First-principles data

crystal; symmetry; functional; volume per atom [A^3/atom]; measured
hexagonal Sn2In2YbBa; P-6m2; r²SCAN; 31.5; -
Ba2Mo3As3; P-6m2; GGA-PBEsol; 23.4; -
monoclinic ordered SrI1.5Br0.5; P2_1; r²SCAN+rVV10; 39.1; -
Y2CI2; P-3m1; r²SCAN+D4; 27.3; -
tetragonal MnNiN; P4/mmm; r²SCAN; 10.1; -
monoclinic lithium manganese dioxide; -; r²SCAN+U; 9.2; LiMnO2 (Pmmn): volume 9.23 Å³/atom (diffraction)
NaPdGeH; P4/nmm; r²SCAN; 15.9; -
monoclinic PtMo3; P2_1/m; r²SCAN; 15.4; PtMo3 (Pm-3n): volume 15.50 Å³/atom (diffraction)
orthorhombic AlNi2Si3; C222_1; r²SCAN; 12.9; -
K3Sn3Sb2As; Cmc21; r²SCAN+rVV10; 34.2; -
monoclinic Na2TeO4 (sodium tellurate(VI)); C2/m; r²SCAN; 13.1; Na2TeO4 (Pbcn): volume 13.22 Å³/atom (diffraction)
trigonal CuBiTe2; P3m1; GGA-PBE; 30.2; -
tetragonal ZnMg2As2; I-42d; r²SCAN+rVV10; 22.4; -
monoclinic MoTi3Y2O12; P2_1/c; r²SCAN; 11.4; -
monoclinic Nb3Pb2TlO10; C2/m; r²SCAN; 14.2; -
monoclinic BeHg2BiF7; Pc; HSE; 17.0; -
rhombohedral TaHg6Te4F9; R3; r²SCAN; 31.1; -
RbAc2GaSb2O10; P4/mmm; HSE; 14.6; -
cubic Ru2ScSb; Fm-3m; r²SCAN+rVV10; 15.8; -
rhombohedral Zn3Cd12Hg2La2; R-3m; r²SCAN; 21.6; -
hexagonal PbCuY; P6_3mc; GGA-PBEsol; 21.7; -
cubic LiKTe; F-43m; r²SCAN+rVV10; 28.9; LiKTe (P4/nmm): volume 30.12 Å³/atom (diffraction)
H2SO4; C2/c; r²SCAN+D4; 10.6; volume 11.15 Å³/atom (diffraction)
monoclinic TiO2 (titanium(IV) oxide); P2/m; r²SCAN; 10.8; TiO2 (P42/mnm): volume 10.41 Å³/atom (diffraction)
monoclinic Pa3NaO8; Pm; r²SCAN+rVV10; 12.3; -
tetragonal Rh5Sc2GeB2; P4/mbm; r²SCAN; 13.1; -
SrPtAs; P63/mmc; r²SCAN+rVV10; 23.3; -
hexagonal Cu3NaSb5; P6/mmm; r²SCAN; 24.0; -
triclinic Al2Ga3SiSb4; P1; r²SCAN; 27.7; -
HgIn; P-6m2; r²SCAN; 26.1; HgIn (R-3m): volume 24.34 Å³/atom (diffraction)
NaCl-type copper monobromide; -; HSE; 19.8; CuBr (F-43m): volume 23.03 Å³/atom (diffraction)
tetragonal ordered PtCd0.5Zn0.5; P4/mmm; r²SCAN; 15.7; volume 15.22 Å³/atom (diffraction)